Computed values

crystal & space group & system & observed & theory & remark & volume [A^3/atom] \\
\hline
Mg2CoAl & P6_3/mmc & - & - & HISS & - & 16.2 \\
TiFeO3 & Pm-3m & - & TiFeO3 (R-3): volume = 10.53 Å³/atom (diffraction) & r2SCAN & doubtful & 10.2 \\
BeZrIrAl & P-42m & - & - & PBEsol & - & 14.9 \\
BaYCuTe3 & Cmcm & - & volume = 30.44 Å³/atom (diffraction) & PBEsol & - & 29.9 \\
Ti6Ga2C & Fm-3m & - & - & PBEsol & - & 14.8 \\
Re3PtS4Te4 & R3m & - & - & PBEsol & - & 22.7 \\
PbSnMgTe3 & Imm2 & - & - & PBEsol & - & 30.1 \\
Pt6AgAu & P4/mmm & +1.5% biaxial strain in the (001) plane & - & PBEsol & - & 15.6 \\
ScHfRuIn & P4mm & - & - & r2SCAN & - & 19.3 \\
Zr2Ti2W3N7 & R3m & - & - & r2SCAN & - & 10.5 \\
VMnCo4Ga2 & R-3m & - & - & r2SCAN & - & 11.7 \\
Sc2NAs & R-3m & - & - & OFR2 & - & 15.2 \\
Pb2HgSSe2 & Cmc2_1 & - & - & HSE06 & - & 29.1 \\
PdSi & C2/m & - & PdSi (Pnma): volume = 14.65 Å³/atom (diffraction) & PBEsol & - & 14.9 \\
BaNbS3 & Pm-3m & +0.5% biaxial strain in the (001) plane & - & MS-PBEl & - & 23.6 \\
InAl5P5Sb & Cm & - & - & MACE-MPA-0 (machine-learned potential) & - & 22.9 \\
Zn2In2GaGe & P1 & +1.6% biaxial strain in the (001) plane & - & PET-MAD-S 1.6 (machine-learned potential) & doubtful & 20.4 \\
ordered GaSb0.25As0.75 & Cm & - & - & HSE06 & - & 24.4 \\
ZrPt3S4Se4 & P3m1 & at 1 GPa & - & GFN1-xTB (tight binding) & doubtful: it relaxed to a cell whose proportions differ from the given one's by over 8% & 18.3 \\
SnAu & Pm-3m & - & SnAu (P63/mmc): volume = 22.35 Å³/atom (diffraction) & HSE06 & - & 21.8 \\
LaYO3 & P-6m2 & - & - & MACE-MPA-0+D3(BJ) (machine-learned potential) & - & 20.7 \\
SrLi2SiTe4 & I-42m & - & - & PBEsol & - & 29.0 \\
Ga2TeS & P-3m1 & P-3m1 order with 0% unlike pairs & - & MACE-MPA-0+D3(BJ) (machine-learned potential) & - & 25.0 \\
Nb4GaC2P & P-6m2 & - & - & PBEsol & - & 13.8 \\
Zr3CrSe8 & P-3m1 & - & - & r2SCAN+rVV10 & - & 24.3 \\
Hf4CN & Cmmm & - & - & MACE-MPA-0 (machine-learned potential) & - & 16.0 \\
Ga8TeSe4S3 & P3m1 & at 1 GPa & - & r2SCAN+D3(BJ) & - & 23.3 \\
C2As2F12N2Te4 & P2_1/c & - & - & HSE06+D3 & - & 19.2 \\
InGa2P2Sb & Imm2 & +1% biaxial strain in the (010) plane & - & PBEsol & - & 24.6 \\
Ba2Sc2O5 & P4/mmm & at 9 GPa & - & r2SCAN & - & 14.7 \\
CuPtCo2O4 & P2/c & at 6 GPa & - & PBEsol & - & 9.6 \\
CO2 & Cmce & - & CO2 (Pa-3): volume = 14.82 Å³/atom (150 K, diffraction) & optB88-vdW & - & 13.6 \\